Computed values

With rSCAN, we obtain for N-site S (next to 3 V and 3 Zr) in CN2V2Zr in P3m1 (25% S) a density of states within about 0.4 eV of the Fermi level of 0.629 states/eV per atom.
Calculations on a neutral Y vacancy in C14 Mg2Y in P63/mmc (36-atom cell) with DFT-PBEsol yield a density of states within about 0.4 eV of the Fermi level of 1.074 states/eV per atom.
With DFT (LDA), we obtain for a two-dimensional structure of boron nitride in P-6m2 (1 layer) a hole mass (harmonic mean over directions) of 0.622 m_e.
Calculations on the (001) face of Al5Cu in P2/m (13.3 Å film) with PW91 yield a density of states within about 0.2 eV of the Fermi level of 0.379 states/eV per atom.
Calculations on the (11-20) face of Al4As3GaSb2 in R3m (6.3 Å film) with PET-OMat-S (machine-learned potential) yield a surface energy of 0.59 J/m².
Calculations on ordered Ge0.75Si0.25 in P3m1 with DFT-PBE yield a lattice constant a of 4.014 Å and a lattice constant c of 13.15 Å.
Calculations on the (100) face of LaOSbZn in P4/nmm (8.5 Å film) with PET-MAD-S 1.6 (machine-learned potential) yield a surface energy of 0.77 J/m².
With DFT (LDA), we obtain for the (100) face of HfO4Sn in Cmmm (13.5 Å film) (remark: doubtful: it includes the strain energy of another functional's geometry) a surface energy of 1.23 J/m².
With optB86b-vdW, we obtain for a two-dimensional structure of CIY a work function of 4.58 eV.
With DFT-r2SCAN, we obtain for Ga substituting for Cd in MgCdZnO3 in P21/m (1 in 4) a lattice constant a of 5.466 Å, a lattice constant b of 3.112 Å, a lattice constant c of 7.568 Å, a mean distance from the doped site to its 6 nearest neighbours of 2.139 Å and a change in volume per atom of -0.430 %.
Calculations on Ga substituting for Hg in CdHgSe2 in P-4m2 (under +0.5% of biaxial strain in the (001) plane, 1 in 8) with DFT-PBE yield a calculated gap between filled and empty levels of 0.000 eV.
Calculations on the (100) face of CGe4Si5 in Imm2 (3.7 Å film) with PBEsol0 yield an ionization potential of 5.76 eV.
Calculations on Ga-site Hg in AlGaIn2N4 in I-4 (1 in 4) with DFT-r2SCAN yield a lattice constant a of 4.757 Å, a lattice constant c of 9.471 Å, a mean distance from the doped site to its 4 nearest neighbours of 2.247 Å and a change in volume per atom of 2.669 %.
Calculations on N-site Si in B1 indium mononitride (25% Si) with WC (remark: doubtful) yield a density of states within about 0.4 eV of the Fermi level of 0.469 states/eV per atom.
Calculations on ordered SnS0.5Se1.5 in Pc with DFT-r2SCAN yield a calculated widest gap near the Fermi level of 1.035 eV and a calculated gap between filled and empty levels of 1.035 eV.
With DFT-r2SCAN, we obtain for Pd-site Au in C15 Laves phase BaPd2 in Fd-3m (1 in 16) a substitution energy of 0.04 eV.
With PET-OMat-S (machine-learned potential), we obtain for ordered KCl0.6Br0.4 in Immm a bulk modulus of 14 GPa.
Calculations on Ge-site Al in a sheet of germanium(II) selenide (5.56% Al) with DFT-PBEsol yield a calculated widest gap near the Fermi level of 0.638 eV and a calculated gap between filled and empty levels of 0.000 eV.
Calculations on 1T-hafnium(IV) selenide with HSE06@PBE yield a calculated smallest direct gap of 2.269 eV. When HfSe2 (P-3m1) is measured, the smallest direct gap is 2.02 eV (1T, reflectivity).
Calculations on Hf substituting for Nb (site 1 of 2) in TaNbO5 in Pmm2 (1 in 4) with DFT-PBE yield a calculated widest gap near the Fermi level of 2.109 eV and a calculated gap between filled and empty levels of 0.000 eV.
Calculations on CsK3 in P4/mmm with DFT (LDA) yield a formation energy of 0.01 eV per atom.
Calculations on Hg2Te3Zn in Imm2 with PET-OMat-S (machine-learned potential) yield a volume of 34.3 Å³ per atom.
With DFT (LDA), we obtain for the (11-20) face of AsCd2MgP in P3m1 (4.2 Å film) a calculated smallest direct gap of 0.917 eV.
With PBEsol+D3, we obtain for a two-dimensional structure of ordered InSe0.5S0.5 in P21/m (2 layers) a calculated smallest direct gap of 1.613 eV.
With DFT-PBEsol, we obtain for Ge-site P in zincblende Si0.5Ge0.5 (1 in 16) a calculated widest gap near the Fermi level of 0.472 eV and a calculated gap between filled and empty levels of 0.000 eV. In experiments on Si0.5Ge0.5 (alloy, amorphous), the optical gap is 1.43 eV (film, hydrogenated a-Si,Ge:H, about 50 at.% Ge, magnetron sputtered, Tauc plot).
Calculations on a two-dimensional structure of 1T-SSeSn (3 layers) with r2SCAN+D3(BJ) yield a cleavage energy of 0.31 J/m².
With DFT-PBE, we obtain for the (100) face of AsCaFe2P in I4mm (7.8 Å film) (remark: doubtful) a work function of 4.17 eV.
With PET-MAD-S 1.6 (machine-learned potential), we obtain for ordered Ta0.25Nb0.75Ru in Cmmm a lowest optical phonon at the zone centre (negative if imaginary) of 81.60 cm⁻¹.
Calculations on P-site S in molybdenum monophosphide in P3m1 (1 in 18) with DFT-r2SCAN yield a substitution energy of 0.48 eV.
With HSE06@PBE, we obtain for the (010) face of AlAs4Ga4P in Cm (7.9 Å film) a calculated band gap of 1.72 eV.
Calculations on Ga substituting for Si (site 1 of 2) in WMoSi2C4 in P3m1 (1 in 8) with DFT-r2SCAN yield a substitution energy of 1.56 eV.
Calculations on a thin (10-10)-oriented layer of magnesium telluride (about 12 Å thick) with HSE06@PBE yield an electron affinity of 3.12 eV.